Calculated properties

Q: What does DFT (r2SCAN) give for Bi2 Hf3 Ni4 Sb2 (I-42m, #121)?
A: The shear modulus is 65.4 GPa, the Young's modulus is 165 GPa, the Poisson ratio is 0.26, the density is 10.6 g/cm³, the hydrostatic bulk modulus is 114 GPa and the universal anisotropy index is 0.03.

Q: What does r2SCAN+rVV10 give for Sr2IrCu (R3m)?
A: The colour CIELAB (L*) is 70, the colour CIELAB (a*) is 5, the colour CIELAB (b*) is -3 and the colour CIELAB (C*) is 6.

Q: What does r2SCAN+rVV10 give for Na3IBr2 (Immm)?
A: The formation energy is -1.68 eV/atom.

Q: What does r2SCAN+rVV10 give for CuAuAl2Te4 (I-4)?
A: The electron density of states mass is 0.12 m_e, the effective density of conduction states at 300 K is 1e+18 per cm³, the distance to the next conduction band is 0.57 eV, the hole mass is 0.58 m_e, the hole density of states mass is 0.85 m_e and the effective density of valence states at 300 K is 2e+19 per cm³.

Q: What does DFT (r2SCAN) give for full-Heusler Ni2HfSn (Fm-3m) (remark: metallic, and in good metals electrons carry most of the heat)?
A: The electronic thermal conductivity by Wiedemann Franz at 300 K is 20 W/(m K), the bulk over shear modulus is 3.01, the longitudinal sound speed is 4.64 km/s, the transverse sound speed is 2.22 km/s, the mean sound speed is 2.50 km/s, the Debye temperature is 301 K and the minimum lattice thermal conductivity is 0.83 W/(m K).
Experiment gives it a Debye temperature of 280 K (calorimetric, low-temperature specific heat).

Task: estimate the DFT (r2SCAN) result for C2 Nb4 Si1 Sn1 (P-6m2, #187).
Answer: volume 14.9 Å³/atom

Q: What does DFT (r2SCAN) give for O3 P1 Y3 (C2/m, #12)?
A: The mean Bader charge (Y) is 2.11 e, the mean Bader charge (P) is -1.94 e and the mean Bader charge (O) is -1.46 e.

Q: What does DFT (r2SCAN) give for Cu1 Mg1 Rh1 Y1 (F-43m, #216)?
A: The interband ε2 (3 eV) is 8.3 and the interband ε2 (5 eV) is 6.9.

Q: What does DFT (r2SCAN) give for Ba1 Ca4 Sr7 (Cm, #8)?
A: The mean Bader basin volume (Ba) is 54.7 Å³, the mean Bader basin volume (Sr) is 45.5 Å³ and the mean Bader basin volume (Ca) is 64.8 Å³.

Task: estimate the DFT (r2SCAN) result for Y2OSeF2 (P63/m).
Answer: formation energy -3.73 eV/atom

Task: estimate the DFT (r2SCAN) result for Ir1 La3 Si2 (Pnma, #62).
Answer: resistivity times mean free path along worst axis 123 ×10⁻¹⁶ Ω m²

Q: What does DFT (r2SCAN) give for ErWO4Br (P-1)?
A: The nearest neighbours (W–O) is 1.76 Å, the nearest neighbours (Er–O) is 2.21 Å and the nearest neighbours (Er–Br) is 2.87 Å.